Computed values

crystal  symmetry  case  method  result  experiment
tetragonal Cu2MnSiS4  I-42m  -  vdW-DF2  largest single-site spin moment (m_max) 4.134 Bohr magnetons  Cu2MnSiS4 (Pmn21): ordered moment 4.1 μB (for Mn, give or take 0.1, at 2 K, by neutron diffraction, on a powder)
monoclinic RuPtRh4Co2Al8  P2/m  -  SG4  volume per atom 12.8 Å3/atom  -
tetragonal Rh2PtSn  P4/mmm  neutral vacancy on the platinum sublattice (V_Pt), periodic cell with 32 atoms  r2SCAN+SOC  DOS within ~0.4 eV of EF 0.829 states/eV per atom  -
triclinic SrV4O10  P-1  sodium substituting for vanadium (Na_V) (site 2 of 4), 1/8 substitution  r2SCAN  a-axis length 6.161 Å; lattice parameter b 7.301 Å; lattice constant c 9.174 Å; average nearest-neighbor distance at the 5-coordinate dopant site 2.229 Å; atomic volume change ΔΩ/Ω0 2.876 %  -